compound & symmetry & theory & V/N [A^3/atom] & experimental value \\
\hline
Sr$_{2}$Pt & Fm$\bar{3}$m & r²SCAN+rVV10 & 32.5 & - \\
Mo$_{4}$TcSiB$_{2}$ & I4/mcm & DFT (r2SCAN) & 12.4 & - \\
MgTaCO & P4/nmm & r²SCAN+rVV10 & 10.5 & - \\
KZnHF$_{2}$ & P4/mmm & DFT (r2SCAN) & 12.5 & - \\
LiSCN & Cmcm & r²SCAN+rVV10 & 16.8 & - \\
layered perovskite K$_{2}$SrTa$_{2}$O$_{7}$ & - & DFT (r2SCAN) & 14.4 & volume 14.42 Å³/atom (diffraction) \\
Bi2MgI2 & P-3m1 & r²SCAN+rVV10 & 36.9 & - \\
ZnInGaS$_{4}$ & I$\bar{4}$ & hybrid DFT (HSE06) & 23.1 & - \\